Formula  Symmetry  Case  Method  Volume [Å³/atom]  lab value
VO  Pm-3m  no spin  PBE  10.0  VO (Fm-3m): volume 8.74 Å³/atom (diffraction)
KBaBi  P-62m  -  r2SCAN  42.9  -
CsNbF6 (cesium hexafluoroniobate(V))  Fm-3m  -  r2SCAN  29.9  CsNbF6 (R-3): volume 18.22 Å³/atom (diffraction)
Cs2BaSrCl6  P21/c  no spin  r2SCAN  37.8  -
CsIrCl5  P2/c  -  r²SCAN+rVV10  25.7  -
LaAl(BO3)2  C2  no spin  r²SCAN+rVV10  11.7  -
MnRu4Si3  Im-3m  -  PBE  12.7  -
Zr2TeBr6  C2/m  -  r²SCAN+rVV10  32.2  -
Zr2I3Cl  P21/m  -  r²SCAN+rVV10  29.9  -
VF2 (vanadium difluoride)  P-31m  -  r²SCAN+U  12.2  VF2 (P42/mnm): volume 12.44 Å³/atom (diffraction)
LiCuMn3Se4  Pccm  -  r2SCAN  22.7  -
ZnMn3O2Cl4  C2  -  r²SCAN+U+rVV10  17.7  -
MgCoGe2  Cmcm  -  r2SCAN  15.1  -
K2NaFeF6 double perovskite  -  -  PBE  15.2  -
KMnVO4  P-3  -  r²SCAN+U  16.2  KMnVO4 (P21/c): volume 14.10 Å³/atom (293 K, diffraction)
UB  Cmcm  -  PBE  13.7  -